Compound  Space group  Case  Theory  Remark  Result  observed
stishovite (silicon(IV) oxide)  -  Se replacing Si (Se_Si), dopant: Se, 25%  HISS  -  computed width of the largest electronic gap close to EF 3.692 eV; computed HOMO-LUMO gap 3.692 eV  undoped SiO2 (P42/mnm): optical gap = 8.75 eV (single crystal, 290 K, optical absorption threshold)
monoclinic Ag2In3  C2/m  (100) surface plane, 9.0 Å slab  PBEsol  doubtful  mean density of states in a window of roughly ±0.2 eV centred on EF 0.393 states/eV per atom  -
tetragonal HfZrTi2As2  I4mm  -  PBEsol  -  wavenumber of the lowest-lying optical phonon at the Brillouin zone centre (negative if imaginary) 105.9 cm-1  -
tetragonal PtNi2Cu3Al6  P4mm  Pd replacing Ni (Pd_Ni) (site 1 of 2), substitution level 1/8  HSE06  doubtful: it includes the strain energy of another functional's geometry  substitution energy E_sub -0.58 eV  -
orthorhombic InGa3Sb4  Pmm2  neutral In-on-Ga antisite (In_Ga) (site 1 of 2), 32-atom supercell, referenced to the pure elements  HSE06  doubtful: it includes the strain energy of another functional's geometry  E_form 0.15 eV  -
PtSnNb2S8  -  neutral Pt-on-Nb antisite (site 2 of 2) in a sheet, 36-atom cell, from the pure elements  r2SCAN+SOC  doubtful: it includes the strain energy of another functional's geometry  E_form 2.43 eV  -
orthorhombic LaScC  Pmmn  (010) surface plane, 18.3 Å slab  r2SCAN+SOC  -  computed energy band gap 0.00 eV  -
ScTi3  Pmmn  (001) surface, 15.7 Å film  HISS  -  computed energy band gap 0.00 eV  -
tetragonal In2TiFCl4  P4/mmm  -  MACE-MPA-0 (machine-learned potential)  -  volume per atom 26.8 Å³/atom  -
orthorhombic Ga5AlSb6  Pmm2  Pb replacing Al (Pb_Al), substitution level 1/4  r2SCAN  -  unit cell dimension a 4.361 Å; b 13.15 Å; unit-cell parameter c 6.171 Å; per-atom volume change ΔV/V0 1.970 %  -
tetragonal Ba3MgAg2  P4/mmm  (110) surface plane, 5.7 Å slab  r2SCAN  -  mean nearest-neighbour distance 3.298 Å; separation of the film's two opposite outermost atomic planes 3.353 Å; shortest interatomic distance 3.264 Å  -
orthorhombic CsClF2  Pnnm  neutral Cl vacancy (V_Cl), 32-atom supercell, referenced to the pure elements  r2SCAN+D3(BJ)  -  E_form 2.21 eV  -